crystal & space group & system & method & remark & result & measured \\
\hline
Ba1 Co1 Nd2 O5 & Immm & - & PBEsol+U & - & density of states within about 0.2 eV of the Fermi level 0.198 states/eV per atom; spin polarisation near the Fermi level -46.64 %; largest spin moment on one atom 2.856 μB & ordered moment 3.08 μB (for Co, 1.5 K, neutron powder diffraction) \\
MnFe4Al3 & P4/mmm & (110) surface, 6.0 Å film & HSE06 & - & density of states within about 0.2 eV of the Fermi level 0.193 states/eV per atom; spin polarisation near the Fermi level -5.58 %; largest spin moment on one atom 3.647 μB & - \\
Mo2 N4 Ti1 V1 & P3m1 & (11-20) surface, 7.0 Å film & r2SCAN+SOC & - & density of states within about 0.2 eV of the Fermi level 0.468 states/eV per atom & - \\
In3 Mg2 & R-3m & (10-11) surface, 11.5 Å film & HSE06 & - & density of states within about 0.2 eV of the Fermi level 0.353 states/eV per atom & - \\
Ge2 Mn1 Rh1 Sr1 & - & (100)-oriented slab, about 8 Å thick, with Ti for the outermost Mn & PBEsol & - & density of states within about 0.2 eV of the Fermi level 0.674 states/eV per atom; spin polarisation near the Fermi level 13.41 %; largest spin moment on one atom 3.012 μB & - \\
Fe2 Ir1 & C2/m & - & HISS & - & density of states within about 0.2 eV of the Fermi level 0.277 states/eV per atom; spin polarisation near the Fermi level -21.18 %; largest spin moment on one atom 3.338 μB & - \\
Ag1 Cu2 Mg1 & I-4m2 & (100) surface, 5.8 Å film & PBEsol & - & density of states within about 0.2 eV of the Fermi level 0.353 states/eV per atom & - \\
Bi1 Ca2 S1 & R-3m & (11-20) surface, 4.0 Å film & r2SCAN+SOC & doubtful & density of states within about 0.2 eV of the Fermi level 0.593 states/eV per atom & - \\